Ti₃Cu₅ (space group Fmmm)
functional: r²SCAN
V/N: 13.5 Å³/atom

MgRh (space group C2/m)
functional: r²SCAN
V/N: 15.2 Å³/atom
expt.: MgRh (Pm-3m): volume = 14.88 Å³/atom (diffraction)

Li₂ZnSiO₄ (space group P2₁/c)
functional: r²SCAN
V/N: 10.4 Å³/atom

Cs₃Bi (space group Fm3̄m)
functional: r²SCAN+rVV10
V/N: 49.0 Å³/atom

KTl₄F₁₂ (space group Im3̄)
functional: r²SCAN
V/N: 19.4 Å³/atom

Mn₄AuZnN₂ (space group Amm2)
functional: r²SCAN
V/N: 12.3 Å³/atom

Mg2Cu2Si (space group C2/c)
functional: r²SCAN
V/N: 15.3 Å³/atom

Nd₃RuO₇ (space group Amm2)
functional: r²SCAN
V/N: 14.0 Å³/atom

KScCl₂F₂ (space group P4/mmm)
functional: r²SCAN
V/N: 22.5 Å³/atom

MgWIr₂ (space group P4/mmm)
functional: r²SCAN
V/N: 15.0 Å³/atom

RhPd₃Si₂ (space group Pmc2₁)
functional: r²SCAN
V/N: 13.9 Å³/atom

C₁₂H₈Cl₂N₄Pd (space group P2₁/c)
functional: r²SCAN+rVV10
V/N: 12.6 Å³/atom

KVSe₂ (space group R3̄m)
functional: r²SCAN
V/N: 23.9 Å³/atom

Y₂GaGe₂ (space group P4/mbm)
functional: r²SCAN
V/N: 21.7 Å³/atom

FePtO4 (space group Cmmm)
functional: r²SCAN+U
V/N: 10.7 Å³/atom

Zr2ZnGa9 (space group P4/mmm)
functional: r²SCAN
V/N: 17.1 Å³/atom